First-principles data

AlInZr2 in I-4m2, tetragonal
functional: rev-vdW-DF2
calculated VBM–CBM gap: 0.00 eV

HgPb4STe4 in R-3m, rhombohedral
functional: r²SCAN
calculated VBM–CBM gap: 0.31 eV

CuAg2Mo2 in I4mm, tetragonal, at 8 GPa
functional: HSE
calculated VBM–CBM gap: 0.00 eV

Zn2Mg2BeTe5 in R3m, rhombohedral, under uniaxial strain of -2.4% in the [1-100] direction
functional: HSE
calculated VBM–CBM gap: 2.58 eV

MoP in P63/mmc, hexagonal
functional: HSE12s
calculated VBM–CBM gap: 0.00 eV
measured: MoP (P-6m2): band gap = 0 eV (a metal, no gap)

NaGeAs in R3m, on the lattice of NaGeP
functional: GGA-PBEsol
calculated VBM–CBM gap: 0.36 eV

GeS2 in Pnnm, orthorhombic
functional: HSE
calculated VBM–CBM gap: 0.67 eV
measured: GeS2 (amorphous, glass): optical gap = 3.2 eV (approximate)

Ta5HfC6 in P-3m1, trigonal
functional: HSE
calculated VBM–CBM gap: 0.00 eV

In3AlN3P in P3m1
functional: PBE0
remark: doubtful: the run may have ended in a false, metastable or unconverged electronic or spin state
calculated VBM–CBM gap: 0.24 eV

Cd4SSe2Te in R3m, rhombohedral
functional: HISS
calculated VBM–CBM gap: 1.17 eV

L12 Mn3Ge
functional: AM05
calculated VBM–CBM gap: 0.00 eV
measured: Mn3Ge (phase not stated): band gap = 0 eV (a metal, no gap)

Ge3N4 in P31c, -2.4% uniaxial strain along [11-20]
functional: PBEsol0
calculated VBM–CBM gap: 4.68 eV

PdNb4 in C2/m, monoclinic
functional: HSE
calculated VBM–CBM gap: 0.00 eV

BiAgLi2Br6 in R3, rhombohedral, under biaxial strain of +3% in the (0001) plane
functional: HSE12s
calculated VBM–CBM gap: 3.65 eV

MgCdO2 in R-3m, -1% biaxial strain in the (0001) plane
functional: mBEEF
calculated VBM–CBM gap: 2.07 eV

SnGe3Se2Te2 in R3m, rhombohedral
functional: rVV10
calculated VBM–CBM gap: 0.52 eV

CoPdCaP2 in F222, orthorhombic
functional: HSE
calculated VBM–CBM gap: 0.00 eV

PbIn2Cl2Br2 in C2/m, monoclinic
functional: M08-HX
calculated VBM–CBM gap: 4.18 eV

CrB3 in R-3m, rhombohedral, constrained to the WB3 lattice
functional: HSE03
calculated VBM–CBM gap: 0.00 eV

Te2Se in R3m, rhombohedral
functional: GAM
calculated VBM–CBM gap: 0.51 eV

CaYAgZn in F-43m
functional: r²SCAN+rVV10
calculated VBM–CBM gap: 0.00 eV

Y2Ba2O5 in C2/m, monoclinic, under uniaxial strain of -4.5% in the [100] direction
functional: HSE
calculated VBM–CBM gap: 4.18 eV

Mo3TiCN in Imm2, orthorhombic
functional: rev-vdW-DF2
calculated VBM–CBM gap: 0.00 eV

MgCdSe2 in R3m
functional: HSE
calculated VBM–CBM gap: 2.28 eV